Calculated properties

Within r2SCAN+rVV10, monoclinic LiIn3GaP3TeS (No. 3) is found to have a volume of 24.8 Å^3/atom.
Within r2SCAN+rVV10, monoclinic K2AlOHF5 (No. 3) is found to have a volume of 13.3 Å^3/atom.
rhombohedral HgInPSe (No. 160) was studied in r2SCAN+rVV10, where its volume equals 27.0 Å^3/atom.
Within r2SCAN+rVV10, cubic Nd4SbTe3 (No. 221) is found to have a volume of 31.9 Å^3/atom.
Within r2SCAN+U, GaVO4 (C2221) is found to have a volume of 18.1 Å^3/atom.
LaCuAsO (P4/nmm) was studied in r2SCAN, where its volume equals 18.0 Å^3/atom.
Within r2SCAN, CsFe4Te4 (Cmmm) is found to have a volume of 31.8 Å^3/atom.
tetragonal Th5OsTe4 (No. 83) was studied in r2SCAN+rVV10, where its volume equals 27.5 Å^3/atom.
Within r2SCAN, delafossite silver aluminate (No. 166) is found to have a volume of 11.0 Å^3/atom. Measurements on AgAlO2 (P63/mmc) find a volume of 11.09 Å³/atom (diffraction).
Within r2SCAN+U, orthorhombic nickel dichromate (No. 62) is found to have a volume of 16.2 Å^3/atom.
Within r2SCAN, K8LiTe (P3m1) is found to have a volume of 63.3 Å^3/atom.
Within PBEsol, hexagonal Hf2CPo (No. 194) is found to have a volume of 17.9 Å^3/atom.
tetragonal RbNiN2 (No. 123) was studied in r2SCAN, where its volume equals 21.2 Å^3/atom.
monoclinic Cs2Cd7SnSe10 (No. 15) was studied in r2SCAN+rVV10, where its volume equals 31.3 Å^3/atom.
Within HSE06, monoclinic GeSi8 (No. 11) is found to have a volume of 20.9 Å^3/atom.
tetragonal titanium orthosilicate (No. 141) was studied in r2SCAN+U, where its volume equals 9.7 Å^3/atom.
trigonal ordered ZnZr0.75Ti0.25N2 (No. 156) was studied in r2SCAN, where its volume equals 11.9 Å^3/atom.
orthorhombic Rb2CdGeS4 (No. 29) was studied in r2SCAN+rVV10, where its volume equals 27.5 Å^3/atom.
Within r2SCAN+U, monoclinic Mo2O3(PO4)2 (No. 8) is found to have a volume of 13.5 Å^3/atom. Experiment gives Mo2O3(PO4)2 (Pnma) a volume of 13.79 Å³/atom (diffraction).
Within r2SCAN, tetragonal ordered PtSe0.25S0.75 (No. 121) is found to have a volume of 19.4 Å^3/atom.
Within r2SCAN, cubic Y3ScO6 (No. 206) is found to have a volume of 14.2 Å^3/atom.
Within r2SCAN, CsBaVSe4 (Pnma) is found to have a volume of 34.5 Å^3/atom.
Within r2SCAN+rVV10, orthorhombic HfOCl2 (No. 71) is found to have a volume of 21.5 Å^3/atom.
orthorhombic K2SnNb3O9 (No. 25) was studied in r2SCAN, where its volume equals 13.1 Å^3/atom.